Simulation summary

| formula | symmetry | case | experiment | functional | result |
|---|---|---|---|---|---|
| LiPdPtBe | F-43m | - | - | phonons alone in r²SCAN, at 300 K | r2SCAN electron mean free path at 300 K 33.9 nm |
| MgPt₂Ga | Fm-3m | - | - | r²SCAN, from the optical spectrum | ωp,intra 7.91 eV |
| KCa₂Cu₂ | P-6m2 | - | - | PBEsol | calculated band gap 0.00 eV |
| Rb₄RaSrAg₂ | R3m | - | - | r²SCAN+rVV10 | calculated band gap 0.00 eV |
| NaBO2 | Cmc21 | - | - | r²SCAN+rVV10 | frequency of the lowest-lying optic mode at the zone centre 20 1/cm; highest phonon frequency at Γ with the non-analytical term correction 1565 1/cm |
| Li₂SbO(BO₃) | Cc | - | - | r2SCAN | εs 5.3 |
| KBBr₄ | Pnna | - | - | r2SCAN | calculated band gap 4.54 eV |
| Ba₅Nb₈O₁₈ | P4/mmm | - | - | r2SCAN | ρ_calc 6.77 g cm⁻³; formation energy with respect to competing phases 3 meV per atom; cohesive energy 6.60 eV per atom; DOS at the Fermi level 0.21 per eV per atom |
| Cu₂ZnSbSe₄ | I-42m | - | - | r2SCAN | volume per atom 23.7 Å³/atom |
| KScH2O | P4/mmm | - | - | r2SCAN | ρ_calc 2.48 g cm⁻³ |
| NaOs2Si2 | I4/mmm | - | - | phonons alone in PBEsol, at 300 K | electron λ_mfp(300 K) 11.0 nm |
| needle-like SrHfSe₃ | - | - | - | r2SCAN | high-frequency dielectric constant 7.74 |
| Zr₃Ru₂Pd | P-3m1 | wavelength: 633, thickness: 10 | - | PBE | C* 4; solar absorptance of a flat surface 40 %; visible light transmittance of a film 10 nm thick 26 %; width of the hyperbolic energy window 0.00 eV; reflectivity difference ΔR between polarisations at λ = 633 nm 2 points; ⟨σ_abs⟩/V over the 400–700 nm band for a small sphere in H₂O 12.5 μm² per μm³ |
| PbAlF₅ | P2₁/m | - | - | r2SCAN | ρ_calc 6.04 g cm⁻³; formation energy with respect to competing phases 31 meV per atom; cohesive energy 4.84 eV per atom |
| RbBr₃ | Cmc2₁ | - | - | r²SCAN+rVV10 | pressure dependence of the mean index of refraction d⟨n⟩/dP 73.93 10⁻³ per GPa; highest AO figure of merit for longitudinal acoustic waves 271.44 10⁻¹⁵ s³/kg; max. Brillouin FOM (n⁷p²/ρv) 2486 10⁻⁹ m² s/kg |
| AgAlTe₂ | P-4m2 | - | - | at 0 K, r²SCAN | largest linear electro-optic coefficient at constant strain 3.23 pm/V; largest n³r at constant strain 67.5 pm/V; best-direction ratio of clamped n³r to the dielectric constant along the field 7.10 pm/V |
| NaSrGaH₆ | F-43m | - | - | r²SCAN+rVV10 | magnetization M 0.00 Bohr magnetons per atom |
| PuB₆ | Pm-3m | - | - | r²SCAN, from the optical spectrum | ωp,intra 1.38 eV |
| Na₂(NO₃)(OH) | P1 | - | - | HSE06 | calculated min. direct gap 4.24 eV |
| Sn₄O(PO₄)₂ | I-4 | - | - | r²SCAN+rVV10 | enthalpy of formation -1.88 eV per atom |
| KLuS₂ | R-3m | - | volume = 24.61 Å³/atom (301 K, diffraction) | HSE06+D3 | volume per atom 23.7 Å³/atom |
| ordered In₀.₂₅Al₀.₇₅Sb | I-42m | - | - | r²SCAN+rVV10, averaged at 300 K | average hole effective mass 0.38 m₀ |
| BaNiO3-type BaTiS₃ | - | - | band gap = 0.27 eV (lowest infrared absorption edge) | HSE06 | calculated band gap 0.18 eV |
| ZrGeO₄ | P-42₁m | - | - | PBE | magnetization M 0.00 Bohr magnetons per atom |